First-principles data

Crystal & Space group & System & Theory & Remark & Result & experiment \\
\hline
cubic TiNbCo$_{6}$ & Fm$\bar{3}$m & - & r²SCAN & - & ν$_{VRH}$ 0.265; longitudinal wave speed c$_{L}$ in a polycrystal 6.918 km s⁻¹; polycrystalline shear wave velocity 3.913 km s⁻¹; elastic Debye temperature θ$_{D}$ 575.7 K & - \\
monoclinic AgCdInSe$_{3}$ & Cc & - & TPSSh & - & theoretical electronic band gap 0.73 eV & - \\
monoclinic ordered Sc$_{0.625}$Ga$_{0.375}$N & P2/m & - & r²SCAN & - & formation enthalpy -1.41 eV/atom & - \\
tetragonal SrHg$_{3}$Ga & I4mm & - & GAM & doubtful: it relaxed to a cell whose proportions differ from the given one's by over 8% & mean atomic volume 30.9 Å³ per atom & - \\
Sc2MoS & R-3m & - & GGA-PBEsol & without LO-TO splitting & highest phonon wavenumber at q = 0 (without LO–TO splitting) 344 cm⁻¹ & - \\
ferroelectric orthorhombic ZrO$_{2}$ & - & +3% (010) biaxial strain & HSE & - & theoretical smallest valence-to-conduction band gap at the same k-point 5.693 eV; average of the two in-plane principal stresses (tension taken as positive) 8.548 GPa & unstrained ZrO2 (monoclinic, P21/c): smallest direct gap = 5.3 eV (electron energy loss spectroscopy) \\
hexagonal MgPbSSe & P$\bar{6}$m2 & -0.8% (0001) biaxial strain & DFT-LDA & - & mean atomic volume 22.0 Å³ per atom & - \\
monoclinic C$_{6}$H$_{10}$S$_{2}$ & P2$_{1}$/c & +0.75% (001) biaxial strain & HSE06+D3 & - & theoretical electronic band gap 4.76 eV & - \\